{"formula": "Sr5Sb4O15", "sg": "P-3m1, No. 164", "xc": "MACE-MPA-0 (machine-learned potential)", "elastic stiffness c44 [GPa]": 7.22, "frequency of the highest optical mode at Γ in the computed cell [cm-1]": 744.5, "isotropic Poisson ratio (VRH)": 0.378}
{"formula": "SrTiO3", "sg": "P21/m, No. 11", "case": "(010) face, 3.8 Å film", "experiment": "SrTiO3 (cubic perovskite, Pm-3m): ionisation energy 7.5 eV ((001) face, photoelectron spectroscopy)", "xc": "HSE12s", "ionisation energy [eV]": 6.47}